{"formula": "Sn2GeSi (1 1 0)", "sg": "C2/m, No. 12", "case": "18.3 Å slab, dangling bonds saturated with H", "xc": "r²SCAN", "calculated band gap [eV]": 0.5}
{"formula": "Al2PAs", "sg": "P-4m2, No. 115", "xc": "PBE+D3(BJ)", "calculated band gap [eV]": 1.2}
{"formula": "NbAs2 (1 1 0)", "sg": "I4/mmm, No. 139", "case": "12.0-Å-thick slab", "xc": "r²SCAN", "calculated band gap [eV]": 0.0, "lab value": "bulk NbAs2 (C2/m): band gap 0 eV (a metal, no gap)"}
{"formula": "Ge2SSe", "sg": "Pmc21, No. 26", "xc": "DFT-LDA", "calculated band gap [eV]": 0.8, "lab value": "Ge2SSe (alloy, Pnma): band gap 1.38 eV (polarised absorption and photoreflectance)"}
{"formula": "InGaN2", "case": "(010)-oriented slab, thickness ≈ 12 Å, indices referred to the ordered cell", "xc": "HSE06@PBE", "calculated band gap [eV]": 1.4}
{"formula": "InGaS2", "sg": "R3m, No. 160", "case": "freestanding sheet, 1-layer slab", "xc": "HSE06@PBE", "calculated band gap [eV]": 2.9}
{"formula": "InAs", "case": "(110)-oriented slab, thickness of about 9 Å, with substitution of the outermost As by N", "xc": "PBE+D3(BJ)", "calculated band gap [eV]": 0.2}
{"formula": "HfZrTi2O8", "sg": "I-4m2", "case": "(100) surface, 10.2 Å film", "xc": "HSE", "calculated band gap [eV]": 4.5}